crystal & symmetry & system & method & remark & result & measured \\
\hline
HfAgGe$_{2}$ & P4/nmm & - & r²SCAN & - & lattice constant a 3.842 Å; cell length c 9.615 Å; calculated density 10.10 g cm⁻³; mean NN distance 2.748 Å & - \\
V$_{3}$Ni$_{2}$Ge$_{3}$ & Cmcm & - & PBE & - & lattice constant a 3.626 Å; b-axis lattice constant 9.786 Å; cell length c 12.38 Å & - \\
Al$_{2}$Te$_{3}$ (aluminum telluride) & I4$_{1}$md & +3.6% [110] uniaxial strain & HSE06 & - & lattice constant a 7.775 Å; cell length c 11.97 Å; calculated density 4.016 g cm⁻³; mean NN distance 2.604 Å; d$_{min}$(Al–first shell) 2.580 Å; maximum first-shell Al–neighbour separation r$_{max}$ 2.687 Å & unstrained Al2Te3 (hexagonal): density 4.5 g/cm³ (298 K) \\
Cr$_{3}$Ni$_{5}$ & Cmmm & - & PBEsol & doubtful & lattice constant a 6.957 Å; b-axis lattice constant 7.200 Å; cell length c 3.436 Å; calculated density 8.672 g cm⁻³; mean NN distance 2.439 Å & - \\
WCoPt2 & I4/mmm & spins alternating (001) planes & PBEsol & - & lattice constant a 3.765 Å; cell length c 7.795 Å; calculated density 19.03 g cm⁻³; mean NN distance 2.662 Å & - \\
calcium metagermanate wollastonite & P-1 & under biaxial strain of +1.6% in the (001) plane & r²SCAN & - & lattice constant a 7.437 Å; b-axis lattice constant 7.679 Å; cell length c 8.062 Å; calculated density 3.594 g cm⁻³; mean NN distance 1.863 Å; d$_{min}$(Ge–first shell) 1.711 Å & CaGeO3 (P-1): a = 7.269, b = 7.526, c = 8.094 Å (single crystal, single-crystal X-ray diffraction, on the paper's own axes); unstrained CaGeO3 (wollastonite type, P-1): density 3.75 g/cm³ \\
YPt$_{2}$Sn & P6$_{3}$/mmc & +1.5% [1-100] uniaxial strain & r²SCAN & - & lattice constant a 4.573 Å; cell length c 9.063 Å; calculated density 12.23 g cm⁻³; mean NN distance 2.802 Å; d$_{min}$(Y–first shell) 2.995 Å; maximum first-shell Y–neighbour separation r$_{max}$ 3.067 Å & - \\
EuZnSbF & P4/nmm & - & PBEsol & - & lattice constant a 4.236 Å; cell length c 9.038 Å; calculated density 7.335 g cm⁻³; mean NN distance 2.607 Å; d$_{min}$(Sb–first shell) 2.711 Å; maximum first-shell Sb–neighbour separation r$_{max}$ 2.711 Å & a = 4.285, c = 9.424 Å (powder) \\
Rb$_{3}$KCa$_{2}$Pb$_{2}$ & Pm & under biaxial strain of +1.5% in the (100) plane & r²SCAN & - & lattice constant a 7.409 Å; b-axis lattice constant 7.616 Å; cell length c 7.703 Å; calculated density 3.092 g cm⁻³; mean NN distance 3.540 Å; d$_{min}$(Rb–first shell) 3.926 Å & - \\
MoAg & R-3m & - & r²SCAN & - & lattice constant a 2.754 Å; cell length c 14.87 Å; calculated density 10.39 g cm⁻³; mean NN distance 2.754 Å & - \\
In4SiO8 & C2/m & at 4 GPa & r²SCAN & - & lattice constant a 12.79 Å; b-axis lattice constant 3.143 Å; cell length c 9.985 Å; calculated density 6.361 g cm⁻³; mean NN distance 1.954 Å; d$_{min}$(Si–first shell) 1.696 Å & - \\
Ga$_{2}$AlB$_{2}$P$_{5}$ & R3m & +2% [0001] uniaxial strain & r²SCAN & - & lattice constant a 3.591 Å; cell length c 45.66 Å; calculated density 3.351 g cm⁻³; mean NN distance 2.149 Å; d$_{min}$(Ga–first shell) 2.278 Å; maximum first-shell Ga–neighbour separation r$_{max}$ 2.367 Å & - \\
La$_{3}$In$_{2}$Ga & P-3m1 & - & r²SCAN & - & lattice constant a 5.504 Å; cell length c 6.770 Å; calculated density 6.694 g cm⁻³; mean NN distance 3.341 Å; d$_{min}$(In–first shell) 3.345 Å; maximum first-shell In–neighbour separation r$_{max}$ 3.946 Å & - \\
ZrTiSn$_{2}$Se$_{2}$ & P4mm & P = 3 GPa & r²SCAN & - & lattice constant a 3.896 Å; cell length c 8.161 Å; calculated density 7.164 g cm⁻³; mean NN distance 2.753 Å; d$_{min}$(Ti–first shell) 2.715 Å; maximum first-shell Ti–neighbour separation r$_{max}$ 2.957 Å & - \\
brownmillerite Sr2In2O5 & Ima2 & -1% uniaxial strain along [010] & HSE06 & - & lattice constant a 15.92 Å; b-axis lattice constant 6.012 Å; cell length c 5.858 Å; calculated density 5.743 g cm⁻³; mean NN distance 2.159 Å; d$_{min}$(In–first shell) 2.022 Å & Sr2In2O5 (Ima2): a = 15.84, b = 6.049, c = 5.81 Å (diffraction, on the paper's own axes) \\
Pt$_{2}$In & P6$_{3}$/mmc & under biaxial strain of -1% in the (0001) plane & r²SCAN & - & lattice constant a 4.502 Å; cell length c 5.705 Å; calculated density 16.75 g cm⁻³; mean NN distance 2.684 Å; d$_{min}$(Pt–first shell) 2.599 Å; maximum first-shell Pt–neighbour separation r$_{max}$ 2.965 Å & - \\
MnVRh$_{2}$ & P4/mmm & - & PBEsol & not the ground state & lattice constant a 2.720 Å; cell length c 21.26 Å; calculated density 9.874 g cm⁻³; mean NN distance 2.607 Å & - \\
PbHg3SSe3 & P3m1 & -4.5% biaxial strain in the (0001) plane & HSE06 & - & lattice constant a 4.146 Å; cell length c 15.71 Å; calculated density 7.653 g cm⁻³; mean NN distance 2.632 Å; d$_{min}$(Pb–first shell) 2.850 Å; maximum first-shell Pb–neighbour separation r$_{max}$ 3.111 Å & - \\
In$_{5}$AsSb$_{4}$ & R-3m & P = 2 GPa & r²SCAN & - & lattice constant a 4.177 Å; cell length c 52.24 Å; calculated density 7.171 g cm⁻³; mean NN distance 2.947 Å; d$_{min}$(Sb–first shell) 2.977 Å; maximum first-shell Sb–neighbour separation r$_{max}$ 3.038 Å & - \\
Sc$_{4}$SiGeO$_{10}$ & I-4m2 & - & HSE06 & - & lattice constant a 5.659 Å; cell length c 12.79 Å; calculated density 3.571 g cm⁻³; mean NN distance 1.845 Å; d$_{min}$(Si–first shell) 1.643 Å; maximum first-shell Si–neighbour separation r$_{max}$ 1.643 Å & - \\
SiSn & Pnnm & - & r²SCAN & - & lattice constant a 6.010 Å; b-axis lattice constant 8.460 Å; cell length c 4.254 Å; calculated density 4.508 g cm⁻³; mean NN distance 2.474 Å & - \\
PbCoS$_{2}$ & P4/nmm & in the ferromagnetic phase & PBEsol & - & lattice constant a 4.125 Å; cell length c 8.690 Å; calculated density 7.418 g cm⁻³; mean NN distance 2.399 Å & - \\
TiCu2Zn & P4/mmm & - & r²SCAN & - & lattice constant a 2.817 Å; cell length c 6.691 Å; calculated density 7.518 g cm⁻³; mean NN distance 2.566 Å & - \\
Co$_{2}$Ni$_{2}$Cu$_{3}$ & Imm2 & -0.5% [001] uniaxial strain & r²SCAN & - & lattice constant a 2.469 Å; b-axis lattice constant 3.657 Å; cell length c 17.07 Å; calculated density 9.179 g cm⁻³; mean NN distance 2.429 Å; d$_{min}$(Cu–first shell) 2.414 Å & - \\